[PBEsol] Ni3Ga7 (Im-3m), Pt(Ni) center, 1 in 12: substitution energy = -0.5 eV
[BEEF-vdW] Sn2Si4CGe5 (R3): density of states N(E) averaged over approximately E_F ± 0.4 eV = 0.127 states/eV per atom
[r2SCAN+D3(BJ)] CaPdCuZn (R3m), (11-20) surface plane, 8.5 Å film: E_vac − E_F = 3.8 eV
[HSE06+D3(BJ)] HfSn2S2Se4 (P3m1), P substituting for S (next to 3 Hf), 1 in 8: theoretical HOMO-LUMO energy gap ΔE_HL = 0.000 eV
[PBEsol] Ta4W, (100)-cut slab, about 7 Å thick ({210} on the underlying cubic axes): lattice parameter along the a axis = 3.233 Å, lattice parameter b = 7.299 Å, ⟨d_NN⟩ = 2.702 Å, distance between the outermost atomic planes = 6.145 Å
[rVV10] HfTe3 (P2_1/m): bulk elastic modulus = 37 GPa [lab value: bulk modulus = 45.3 GPa (295 K, high-pressure synchrotron powder diffraction)]
[LDA] alpha-WO3 (P4/nmm): volume per atom = 14 Å³/atom [lab value: volume = 13.83 Å³/atom (diffraction)]
[r2SCAN] Na2S2O7 (P-1), neutral O vacancy (site 2 of 7), 44-atom cell, from the pure elements: formation energy = 2.6 eV
[DD-PBE0] Zn2SiO4 phase II: median of the energy distribution of optical transitions = 14.36 eV
[r2SCAN] Ba3Mg3CuAu2 (P-62m): density of states N(E) averaged over approximately E_F ± 0.4 eV = 0.665 states/eV per atom, mixing enthalpy with respect to P-62m BaMgAu and P-62m BaMgCu = -1.541 meV atom⁻¹
[PBEsol] CaMnRuGe2 (I-4m2): lowest zone-center optical phonon frequency (negative if imaginary) = 114.4 cm-1
[OFR2] SrCaSb2O2Se3 (Cm): harmonic average of the effective mass of holes over crystal directions = 0.285 mₑ
[PBEsol] Ca3Ag2Zn (Cmmm), (100) surface, 7.7 Å film: E_vac − E_F = 2.9 eV
[PBEsol] Pd2InAl (P4/mmm), (110) surface, 13.0 Å film: E_vac − E_F = 4.7 eV
[HSEsol] GdCu (Pm-3m), (110) surface plane, 7.3 Å film (remark: doubtful: it includes the strain energy of another functional's geometry): γ_surf = 1.1 J/m^2
[PBEsol] K3F2Br (Immm), (100) surface, 8.5 Å film: γ_surf = 0.3 J/m^2